DFT results

Experimentally, Ba2SnO4 (I4/mmm) has a volume of 16.17 Å³/atom (diffraction). With MACE-MPA-0 (machine-learned potential), we obtain for Ba2SnO4 (dibarium stannate) (space group Pbam) a volume of 18 Å³/atom. Calculations on NaAgGa2Te4 (space group I-4) with TPSSh yield a volume of 33 Å³/atom. With BEEF-vdW, we obtain for B1 Be2 F2 Fr1 O3 (space group R32) a volume of 15 Å³/atom. With r2SCAN meta-GGA, we obtain for ordered Mg0.4Cd0.2Zn0.4S (space group I-4m2) a volume of 22 Å³/atom. With r2SCAN meta-GGA, we obtain for ordered HgS0.25Se0.5Te0.25 (space group P4/mmm) a volume of 25 Å³/atom. With HSE06 hybrid DFT, we obtain for ordered In0.75Ga0.25P0.75As0.25 (space group Amm2) a volume of 25 Å³/atom. With r2SCAN+SOC, we obtain for Be1 Cd4 S5 (space group I-4m2) a volume of 23 Å³/atom. Measurements on ZnS (16-layer polytype, P63mc) find a volume of 19.78 Å³/atom (diffraction). Calculations on ZnS (zinc monosulfide) (space group P3m1) with MACE-MPA-0 (machine-learned potential) yield a volume of 20 Å³/atom. As measured, CuInS2 (I-42d) has a volume of 21.22 Å³/atom (diffraction). Calculations on CuAu-ordered copper indium disulfide with r2SCAN meta-GGA yield a volume of 21 Å³/atom. With r2SCAN meta-GGA, we obtain for Ni1 V5 (space group Cmmm) (at 4.5 GPa) a volume of 12 Å³/atom. Calculations on PdCoO2 delafossite (-1.2% biaxial strain in the (0001) plane) with DFT-LDA yield a volume of 10 Å³/atom. Calculations on Ag1 H1 S1 (space group Aem2) (+0.75% biaxial strain in the (100) plane) with r2SCAN+D3(BJ) yield a volume of 18 Å³/atom. With rev-vdW-DF2, we obtain for AuAlS2 (space group R-3m) a volume of 19 Å³/atom. As measured, Cu2O (Pn-3m) has a volume of 12.97 Å³/atom (diffraction). With PET-OMAD-S+D3(BJ) (machine-learned potential), we obtain for cuprite red copper oxide a volume of 12 Å³/atom. Calculations on In3 Ir2 Mg3 Ru1 (space group P-62m) with r2SCAN+SOC yield a volume of 18 Å³/atom. Calculations on Cd1 Gd1 Ge2 Ni1 (space group F222) with GGA-PBEsol yield a volume of 18 Å³/atom.